Computed values

Cd2As3I [C2/c], +1% biaxial strain in the (010) plane | HSE06@PBE | calculated direct band gap: 1.729 eV
TiCoCu [I4mm] | MACE-MPA-0 (machine-learned potential) | volume per atom: 13.0 Å3/atom
Li$_4$CdN$_2$ [#12] | LDA | aggregate shear-wave velocity V$_S$: 3.493 km/s | Θ$_D$ (elastic): 525.3 K
Co$_2$Pd$_2$Cu$_3$ [#44], -1% uniaxial strain along [100] | HSE | DOS within ~0.2 eV of E$_F$: 0.283 states/eV per atom | spin polarization near E$_F$: -27.66 % | maximum local spin moment: 2.409 μ_B
rock-salt HgO [Fm-3m], started as I4/mmm | r²SCAN | calculated energy gap: 0.00 eV; vs observed: HgO (Pnma): band gap = 1.9 eV (powder)
Y$_3$RuSn$_3$Ge$_2$ [#189] | GGA-PBEsol | ΔH$_f$: -0.69 eV per atom
nickel metaborate [#15], spins up-down-up-down | HSE | maximum local spin moment: 1.740 μ_B | energy relative to the FM-initialized state: -0.560 meV per Ni atom
Pt$_3$PdSe$_8$ [#166] | BEEF-vdW | calculated direct band gap: 0.528 eV
Ti$_2$Nb$_4$Mo$_8$AlAg [#12], -1.6% uniaxial strain along [100] | MACE-MPA-0 (machine-learned potential) | strain energy: 1.679 meV/atom | uniaxial stress (+ tensile, − compressive): -2.102 GPa
n-butane (C$_4$H$_{10}$) | r²SCAN+D3(BJ) (remark: doubtful: two programs disagree under rVV10) | volume per atom: 7.5 Å3/atom
Sr$_3$Pb$_2$O$_7$ [#139] | vdW-DF2 (remark: doubtful: it includes the strain energy of another functional's geometry) | ΔH$_f$: -2.05 eV per atom
LaWO$_4$ [#65] | HSE | frequency of the lowest Γ-point optical mode (negative values denote imaginary frequencies): -83.13 cm⁻¹
ordered Ba$_{1.5}$Sr$_{0.5}$SnO$_3$ [#164] | SevenNet-0 (machine-learned potential) | ΔH$_f$: -2.29 eV per atom
HgVS$_2$ [#26], spins ferromagnetic | r²SCAN+D3(BJ) (remark: doubtful: it includes the strain energy of another functional's geometry) | ΔH$_f$: -0.84 eV per atom
Pd$_2$AlSi [#14] | r²SCAN | DOS within ~0.4 eV of E$_F$: 0.222 states/eV per atom
CsZnInCl$_6$ [#149] | HSE (remark: doubtful: it includes the strain energy of another functional's geometry) | ΔH$_f$: -1.45 eV per atom
KAuSe [#129] | r²SCAN | volume per atom: 25.9 Å3/atom; vs observed: KAuSe (Cmcm): volume = 29.27 Å³/atom (diffraction)
Hf$_3$B$_4$ [#71], at 5 GPa | r²SCAN | maximum first-shell Hf–neighbour separation r$_{max}$: 2.729 Å | volumetric strain: -2.150 %
CuYS$_2$ [#115] | GGA-PBEsol | average electron effective mass: 0.29 m₀
Nb4Ru2NiAl9 [P4mm] | PET-OMat-S (machine-learned potential) | c$_{44}$: 81.31 GPa | Poisson's ratio (Voigt–Reuss–Hill average): 0.322 | isotropic aggregate V$_P$: 6.149 km/s | aggregate shear-wave velocity V$_S$: 3.154 km/s | Θ$_D$ (elastic): 422.0 K
RhZn$_7$ [#225] | MACE-MPA-0 (machine-learned potential) | frequency of the lowest Γ-point optical mode (negative values denote imaginary frequencies): 84.68 cm⁻¹
rock-salt CdS [Fm-3m] | HSE | calculated energy gap: 1.23 eV; vs observed: CdS (phase not stated): band gap = 2.4 eV (direct, bulk)
Y7Ni2TeSe [Imm2] | r²SCAN+rVV10 | calculated energy gap: 0.00 eV
CsSrH$_3$ [#221] | HSE06@PBE | calculated direct band gap: 3.792 eV
cobalt disilicide [#58] | N12 (remark: doubtful: it relaxed to a cell whose proportions differ from the given one's by over 8%) | ΔH$_f$: -0.45 eV per atom; vs observed: CoSi2 (Fm-3m): formation enthalpy = -24.6 kcal/mol, or -0.356 eV/atom (298 K)
ordered Hf$_{0.5}$Ti$_{0.5}$S$_{1.5}$Se$_{0.5}$ [#8] | PET-MAD-S 1.6+D3(BJ) (machine-learned potential) (remark: without LO-TO splitting) | highest phonon wavenumber at q = 0 (without LO–TO splitting): 341 cm⁻¹
ordered CuAl$_{0.5}$Ga$_{0.5}$S$_{0.5}$Se$_{1.5}$ [#1] | GGA-PBEsol | average electron effective mass: 0.10 m₀
Sr$_2$Fe$_2$OSe$_2$F$_2$ [#139], spins alternating (101) planes | r²SCAN | volume per atom: 17.3 Å3/atom
Rh2O3(III)-type indium oxide | GAM | calculated direct band gap: 1.397 eV; vs observed: In2O3 (Ia-3): band gap = 2.89 eV
SrAgGe$_3$ [#107] | r²SCAN | DOS within ~0.2 eV of E$_F$: 0.242 states/eV per atom
Ba2CaTaO6 [C2/m], +0.5% biaxial strain in the (001) plane | r²SCAN | DOS within ~0.2 eV of E$_F$: 0.939 states/eV per atom | strain energy: 0.275 meV/atom | mean in-plane normal stress in the tension-positive convention: 0.866 GPa
Sc$_2$LiCu$_2$ [#139] | MACE-MPA-0 (machine-learned potential) | volume per atom: 17.8 Å3/atom